DFT results

According to DFT (LDA), In and Gd co-doped wurtzite AlN (16.7% and 16.7% of cation sites, respectively) (fully relaxed, single Al32In8Gd8N48 SQS) (remark: not checked against measurements) has a cell length a of 3.270 Å and a lattice parameter c of 5.191 Å. According to DFT-r2SCAN, zinc-blende-type Al0.75Sc0.25N alloyed with Lu at a cation fraction of 12.5% (fully relaxed, single Al30Sc12Lu6N48 SQS) (remark: not checked against measurements) has a cell length a of 4.586 Å. At the r2SCAN+rVV10 level, perovskite SrTiO3 with 1 Sc for Ti and 1 F for O in 4 formula units (lowest arrangement found, stress-free, space group P1, pseudocubic axes a ≤ b ≤ c) (remark: not checked against measurements) shows an a-axis length of 3.899 Å, a b lattice parameter of 3.949 Å, a c of 3.968 Å, a V/f.u. of 61.11 Å3, a mean bridging-anion bond angle between neighbouring octahedra of 167.9 degrees and a largest cell-angle deviation Δθ_max from 90° of 0.1 degrees. At the DFT (LDA) level, Hf-site co-substituted SrHfO3 perovskite (1 Mg + 2 Ta, 8-f.u. cell) (lowest-energy config. found, stress = 0, SG P-1, pseudocubic a ≤ b ≤ c) (remark: not checked against measurements) shows an a-axis length of 4.001 Å, a b lattice parameter of 4.003 Å, a c of 4.011 Å, a V/f.u. of 64.25 Å3, a mean bridging-anion bond angle between neighbouring octahedra of 157.8 degrees and a largest cell-angle deviation Δθ_max from 90° of 0.3 degrees. At the r2SCAN+rVV10 level, the polar Pca2₁ phase of Hf0.5Zr0.5O2 with 6.25 cat.% V and N on 3.12% of anion sites (fully relaxed, single Hf15Zr15V2O62N2 SQS) (remark: not checked against measurements) shows a cell length a of 5.266 Å, a unit-cell parameter b of 5.020 Å and a lattice parameter c of 5.055 Å. According to DFT-HSE06, polar orthorhombic (Pca21) HfO2 with La on 6.25% of the cation sites, compensating vacancies on 1.56% of the O sites and uncompensated vacancies on 3.12% of the O sites (stress-free, one quasi-random Hf30La2O61 cell) (remark: not checked against measurements) has a cell length a of 5.268 Å, a unit-cell parameter b of 5.051 Å and a lattice parameter c of 5.095 Å. At the DFT-PBEsol level, h-BN-like Al0.83Sc0.17N with 2.08% Gd substitution on the cation sublattice, layers constrained to be planar (fully relaxed, single Al39Sc8GdN48 SQS) (remark: not checked against measurements) shows a cell length a of 3.386 Å and a lattice parameter c of 4.233 Å. According to DFT (LDA), anatase TiO2 with 2 In for Ti and 2 interstitial H in 8 formula units (lowest arrangement found, stress-free, space group P1, the ideal anatase cell's axes a ≤ b) (remark: not checked against measurements) has an a-axis length of 3.741 Å, a b lattice parameter of 3.750 Å, a c of 10.169 Å, a V/f.u. of 35.66 Å3 and a largest cell-angle deviation Δθ_max from 90° of 1.2 degrees. According to DFT-PBEsol, wurtzite-type Al0.67Sc0.33N with lanthanum substituted on 12.5% of the cation sites (fully relaxed, single Al26Sc16La6N48 SQS) (remark: not checked against measurements) has a cell length a of 3.374 Å and a lattice parameter c of 5.113 Å. According to DFT-HSE06, Li and V co-doped wurtzite AlN (4.17% and 4.17% of cation sites, respectively) (fully relaxed, single Al44Li2V2N48 SQS) (remark: not checked against measurements) has a cell length a of 3.115 Å and a lattice parameter c of 4.964 Å. According to DFT (LDA), wurtzite-type GaN with indium substituted on 8.33% of the cation sites ((0001) film, in-plane biaxial strain 0%, a single quasi-random Ga44In4N48 configuration) (remark: not checked against measurements) has a cell length a of 3.182 Å and a lattice parameter c of 5.183 Å. According to DFT-r2SCAN, rock salt ZnO with Cd on 33.3% of the cation sites (stress-free, one quasi-random Zn32Cd16O48 cell) (remark: not checked against measurements) has a cell length a of 4.435 Å. At the DFT (LDA) level, wurtzite-type ZnO with cadmium substituted on 50% of the cation sites (fully relaxed, single Zn24Cd24O48 SQS) (remark: not checked against measurements) shows a cell length a of 3.371 Å and a lattice parameter c of 5.373 Å. At the r2SCAN+rVV10 level, zinc-blende-type GaN alloyed with Sb at a cation fraction of 25% (fully relaxed, single Ga36Sb12N48 SQS) (remark: not checked against measurements) shows a cell length a of 4.657 Å. According to DFT-r2SCAN, chemically disordered fcc Ag0.5Pd0.5 has a unit cell parameter a of 4.001 Å, a mean Ag-Ag bond length of 2.848 Å, a mean Ag-Pd bond distance of 2.828 Å and a mean Pd-Pd bond length of 2.814 Å. At the r2SCAN+rVV10 level, HfO2 (polar orthorhombic Pca2₁) doped with Ba on 3.12% of the cation sublattice and charge-balanced by vacancies on 1.56% of O sites ((001) film, in-plane biaxial strain -1%, a single quasi-random Hf31BaO63 configuration) (remark: not checked against measurements) shows a cell length a of 5.200 Å, a unit-cell parameter b of 4.969 Å and a lattice parameter c of 5.103 Å. At the DFT-r2SCAN level, tetragonal pentatantalum trisilicide shows a cell length a of 6.526 Å and a c of 11.856 Å. Measurements on it find a = 6.516, c = 11.873 Å (experimental value quoted from Jiang and Junru 1988). At the DFT (LDA) level, polar o-ZrO2 co-doped on the cation sublattice with In (12.5%) and Nb (12.5%) (fully relaxed, single Zr24In4Nb4O64 SQS) (remark: not checked against measurements) shows a cell length a of 5.212 Å, a unit-cell parameter b of 4.999 Å and a lattice parameter c of 5.028 Å. According to r2SCAN+rVV10, oxygen-deficient Mg-doped rutile TiO2 (1 Ti-site Mg and 1 O vacancy in 12 f.u.) (lowest-energy configuration found, zero stress, space group Pm, axes of the ideal rutile cell with a ≤ b) (remark: not checked against measurements) has an a-axis length of 4.594 Å, a b lattice parameter of 4.594 Å, a c of 2.967 Å, a V/f.u. of 31.31 Å3 and a largest cell-angle deviation Δθ_max from 90° of 1.0 degrees. At the DFT (LDA) level, h-BN-like AlN with 33.3% Gd substitution on the cation sublattice, layers constrained to be planar (epitaxially strained to the (0001) plane of the wurtzite phase at -1% biaxial strain, single Al32Gd16N48 SQS) (remark: not checked against measurements) shows a cell length a of 3.294 Å and a lattice parameter c of 5.086 Å. At the r2SCAN+rVV10 level, a (001) superlattice of perovskite SrTiO3 and LaAlO3 (2 and 2 cation planes in turn, stress-free, space group P4bm, pseudocubic axes a ≤ b) (remark: not checked against measurements) shows an a-axis length of 3.828 Å, a b lattice parameter of 3.828 Å, a c of 3.869 Å, a V/f.u. of 56.69 Å3 and a mean bridging-anion bond angle between neighbouring octahedra of 172.2 degrees. At the DFT-PBEsol level, the rutile phase of TiO2 ((100) film at +0.5% biaxial strain, space group C2, the ideal rutile cell's axes) (remark: not checked against measurements; its symmetry isn't settled) shows an a-axis length of 4.566 Å, a b lattice parameter of 4.616 Å, a c of 2.954 Å and a V/f.u. of 31.13 Å3. At the r2SCAN+rVV10 level, wurtzite-type Al0.67Sc0.33N containing 2.08 at.% substitutional arsenic on an anion basis (fully relaxed, single Al32Sc16N47As SQS) (remark: not checked against measurements) shows a cell length a of 3.282 Å and a lattice parameter c of 5.009 Å. At the DFT (LDA) level, perovskite SrTiO3 containing 1 Sr vacancy and 2 interstitial H per 8 formula units (lowest-energy ordering sampled, stress-free Pm structure, pseudocubic axes labeled so that a ≤ b ≤ c) (remark: not checked against measurements) shows an a-axis length of 3.835 Å, a b lattice parameter of 3.866 Å, a c of 3.869 Å, a V/f.u. of 57.37 Å3 and a mean bridging-anion bond angle between neighbouring octahedra of 165.6 degrees.